Calculations on Ga3Np (No. 123) (uniaxially strained by +2.25% along [110]) with HSE (remark: not the ground state) yield an electronic density of states near the Fermi level (within about 0.4 eV) of 0.338 states/eV per atom and a largest single-site spin moment (m_max) of 3.528 Bohr magnetons. When unstrained Ga3Np (Pm-3m) is measured, the ordered moment is 1.5 μB (for Np, Mössbauer spectroscopy).
Calculations on Ir2MnTa (No. 47) with DFT-LDA (remark: not the ground state) yield an electronic density of states near the Fermi level (within about 0.4 eV) of 0.876 states/eV per atom and a largest single-site spin moment (m_max) of 1.925 Bohr magnetons.
Calculations on Os3O6Br5Cl (No. 42) (uniaxially strained by -1% along [100]) with DFT-LDA yield an electronic density of states near the Fermi level (within about 0.4 eV) of 0.678 states/eV per atom.
Calculations on GaAl2In3N5As (No. 8) (-1.5% strain along the [010] axis, no transverse cell relaxation) with r²SCAN yield an electronic density of states near the Fermi level (within about 0.4 eV) of 0.079 states/eV per atom, an energy difference ΔE with respect to the unstrained lattice of 2.467 meV/atom and a σ_uniaxial (tensile > 0) of -3.381 GPa.
With GGA-PBEsol, we obtain for RuV10 (No. 12) (biaxial ε_∥ = +2%, (001) plane) an electronic density of states near the Fermi level (within about 0.4 eV) of 1.259 states/eV per atom, an energy difference ΔE with respect to the unstrained lattice of 5.813 meV/atom and an average in-plane stress (σ_xx + σ_yy)/2 (tensile > 0) of 3.490 GPa.
With GGA-PBEsol, we obtain for Cu3Co4Ni5 (Pmm2) an electronic density of states near the Fermi level (within about 0.4 eV) of 1.317 states/eV per atom, a spin polarization ratio near the Fermi energy of -63.53 % and a largest single-site spin moment (m_max) of 1.684 Bohr magnetons.
With HSE12s, we obtain for Ni3Mn2Ge (No. 194) an electronic density of states near the Fermi level (within about 0.4 eV) of 0.343 states/eV per atom, a spin polarization ratio near the Fermi energy of -48.94 % and a largest single-site spin moment (m_max) of 4.551 Bohr magnetons.
With r²SCAN, we obtain for W5NbMo2 (No. 65) (lattice parameters set to Ta2NbW5 values) an electronic density of states near the Fermi level (within about 0.4 eV) of 0.441 states/eV per atom, a Hill-averaged shear modulus G_H of 124.5 GPa, a VRH-averaged elastic modulus E of 321.3 GPa, a Poisson's ratio (Voigt–Reuss–Hill average) of 0.290, a longitudinal sound velocity v_l (polycrystalline) of 5.278 km/s and a polycrystalline shear wave velocity of 2.870 km/s.
With GGA-PBEsol, we obtain for Ti3N2O (C2/m) an electronic density of states near the Fermi level (within about 0.4 eV) of 0.433 states/eV per atom, a Hill-averaged shear modulus G_H of 156.7 GPa, a VRH-averaged elastic modulus E of 393.6 GPa, a Poisson's ratio (Voigt–Reuss–Hill average) of 0.256, a longitudinal sound velocity v_l (polycrystalline) of 9.308 km/s and a polycrystalline shear wave velocity of 5.330 km/s.
With r2SCAN+rVV10, we obtain for MnGeTe3 (No. 148) (FM spin arrangement) an electronic density of states near the Fermi level (within about 0.4 eV) of 0.399 states/eV per atom, a spin polarization ratio near the Fermi energy of 56.94 % and a largest single-site spin moment (m_max) of 3.915 Bohr magnetons.
With BEEF-vdW, we obtain for AlZnAgPd (No. 215) an electronic density of states near the Fermi level (within about 0.4 eV) of 0.282 states/eV per atom.
Calculations on GaIr (No. 62) with r²SCAN yield an electronic density of states near the Fermi level (within about 0.4 eV) of 0.583 states/eV per atom, a Hill-averaged shear modulus G_H of 44.49 GPa, a VRH-averaged elastic modulus E of 121.7 GPa, a Poisson's ratio (Voigt–Reuss–Hill average) of 0.368, a longitudinal sound velocity v_l (polycrystalline) of 3.846 km/s and a polycrystalline shear wave velocity of 1.757 km/s.
With SG4, we obtain for CdZnHfMg (No. 47) an electronic density of states near the Fermi level (within about 0.4 eV) of 0.429 states/eV per atom.
Calculations on ZnRu3Ta8 (No. 123) with HSE yield an electronic density of states near the Fermi level (within about 0.4 eV) of 0.566 states/eV per atom, a Hill-averaged shear modulus G_H of 80.34 GPa, a VRH-averaged elastic modulus E of 216.6 GPa, a C11 of 313.6 GPa, a C12 of 253.3 GPa and a C13 of 171.0 GPa.
Calculations on Mo2NbO8 (No. 164) (lattice parameters set to CrMo2O8 values) with TASK yield an electronic density of states near the Fermi level (within about 0.4 eV) of 0.266 states/eV per atom.
With BEEF-vdW, we obtain for Ni2Ru2MoTaSi6 (No. 8) (+3% strain along the [001] axis, no transverse cell relaxation) an electronic density of states near the Fermi level (within about 0.4 eV) of 0.433 states/eV per atom, an energy difference ΔE with respect to the unstrained lattice of 8.358 meV/atom and a σ_uniaxial (tensile > 0) of 5.936 GPa.
With TASK, we obtain for Pd2Ge2TeSe (P21) an electronic density of states near the Fermi level (within about 0.4 eV) of 0.225 states/eV per atom.
Calculations on In4SeS (No. 166) (4 GPa) with r²SCAN yield an electronic density of states near the Fermi level (within about 0.4 eV) of 0.330 states/eV per atom.
Calculations on Ga2MnV3C2 (No. 187) with optPBE-vdW yield an electronic density of states near the Fermi level (within about 0.4 eV) of 0.611 states/eV per atom, a spin polarization ratio near the Fermi energy of 3.41 % and a largest single-site spin moment (m_max) of 2.335 Bohr magnetons.
With LDA (VWN), we obtain for RhNiCu2Al4 (Amm2) an electronic density of states near the Fermi level (within about 0.4 eV) of 0.301 states/eV per atom.
With DFT-LDA, we obtain for Y6As5S (C2/m) (+2% biaxial strain in the (001) plane) an electronic density of states near the Fermi level (within about 0.4 eV) of 0.180 states/eV per atom.
With HISS+SOC, we obtain for Nb2SSeTe2 (P3m1) (+0.5% biaxial strain in the (0001) plane) an electronic density of states near the Fermi level (within about 0.4 eV) of 0.465 states/eV per atom.
Calculations on W2VTaS8 (Imm2) with DFT-LDA yield an electronic density of states near the Fermi level (within about 0.4 eV) of 0.396 states/eV per atom and a largest single-site spin moment (m_max) of 0.003 Bohr magnetons.
With HSE, we obtain for Ru3Zr3Si2Ge (No. 189) (P-62m ordering, 42% unlike pairs) an electronic density of states near the Fermi level (within about 0.4 eV) of 0.350 states/eV per atom.
With GGA-PBEsol, we obtain for Sr4In2N (I41/amd) an electronic density of states near the Fermi level (within about 0.4 eV) of 0.462 states/eV per atom.
Calculations on Ir9MoV2 (No. 123) with r²SCAN yield an electronic density of states near the Fermi level (within about 0.4 eV) of 0.673 states/eV per atom, a Hill-averaged shear modulus G_H of 233.0 GPa, a VRH-averaged elastic modulus E of 572.6 GPa, a C11 of 593.1 GPa, a C12 of 232.8 GPa and a C13 of 229.5 GPa.
Calculations on Ga4Ag4Se7Te (No. 156) (lattice parameters set to In4Ga4Se7Te values) with TASK yield an electronic density of states near the Fermi level (within about 0.4 eV) of 0.637 states/eV per atom.
Calculations on Sc8AsPBi6 (No. 71) (biaxial ε_∥ = +1%, (100) plane) with BEEF-vdW yield an electronic density of states near the Fermi level (within about 0.4 eV) of 0.318 states/eV per atom, an energy difference ΔE with respect to the unstrained lattice of 1.749 meV/atom and an average in-plane stress (σ_xx + σ_yy)/2 (tensile > 0) of 1.031 GPa.
With N12, we obtain for Ti5Sc3N8 (No. 166) (uniaxially strained by -1% along [1-100]) an electronic density of states near the Fermi level (within about 0.4 eV) of 0.378 states/eV per atom.
Calculations on AlGa5N3As3 (No. 156) (lattice parameters set to In5AlN3As3 values) with HSE yield an electronic density of states near the Fermi level (within about 0.4 eV) of 0.111 states/eV per atom.
With MS-PBEl, we obtain for AgAuCu2In8 (I4/mmm) an electronic density of states near the Fermi level (within about 0.4 eV) of 0.346 states/eV per atom.
Calculations on VSe2 (No. 164) (AFM, alternating (0001) planes) with rev-vdW-DF2 yield an electronic density of states near the Fermi level (within about 0.4 eV) of 0.667 states/eV per atom, a largest single-site spin moment (m_max) of 0.354 Bohr magnetons and an energy difference E − E_FM (reference initialized as FM) of -1.04 meV per V atom.